Computed values

Within PBE, CdSnTe2 in Cmmm (+3% shear strain between [010] and [001]) (remark: doubtful) is found to have an electronic DOS in a window of about ±0.4 eV centered on the Fermi energy of 0.216 states/eV per atom. NaNbO3 in R3m was studied in GW (G0W0@PBE), where its calculated E_g (direct) equals 5.020 eV. Measurements on NaNbO3 (Pbcm) find a smallest direct gap of 4.45 eV (295 K, spectroscopic ellipsometry). Within PBEsol+D3, Mg3CdZn2O6 in Cm (+1.2% biaxial strain in the (001) plane) is found to have an E(ε) − E(0) of 1.438 meV per atom and an average in-plane stress (tensile positive) of 1.458 GPa. IrAl in P63/mmc was studied in LDA (VWN), where its calculated band-gap energy equals 0.0 eV. Within PBE, Ti4VCN4 in Immm (-1.5% biaxial strain in the (001) plane, other dimensions held) is found to have an electronic DOS in a window of about ±0.2 eV centered on the Fermi energy of 0.444 states/eV per atom. Within PBEsol, ordered Ge0.75Sn0.25 in P3m1 is found to have a formation energy per atom of 0.1 eV/atom. Within PET-OMat-S (machine-learned potential), CoCuSbAs in P3m1 is found to have a formation energy per atom of -0.1 eV/atom. cesium hexafluorobromate (CsBrF6) in R-3 (ε_[0001] = -2.25%, uniaxial) was studied in PBEsol, where its unit-cell edge length a equals 8.002 Å, its unit cell dimension c equals 7.812 Å, its density equals 3.758 g/cm^3, its mean nearest-neighbour (NN) spacing equals 2.039 Å, its shortest bond length from Cs to its first coordination sphere equals 3.149 Å and its distance from cesium to the furthest atom in its first coordination sphere equals 3.191 Å. Experiment gives unstrained CsBrF6 (R-3) a = 7.799, c = 7.963 Å (diffraction). Within PBEsol, ScYO3 in R3c (ε_[0001] = -0.75%, uniaxial) is found to have a volume per atom of 13 A^3/atom. K5AgSe3 in P-62m was studied in PBE, where its m_e* equals 0.27 m_0. Ta2NbC3 in P-6m2 (ε_[0001] = -2%, uniaxial) was studied in optB88-vdW, where its electronic DOS in a window of about ±0.4 eV centered on the Fermi energy equals 0.422 states/eV per atom. LiAgP2S6 in C2 (-1.5% biaxial strain parallel to (010), zero out-of-plane strain) was studied in HSE06@PBE, where its calculated E_g (direct) equals 2.696 eV.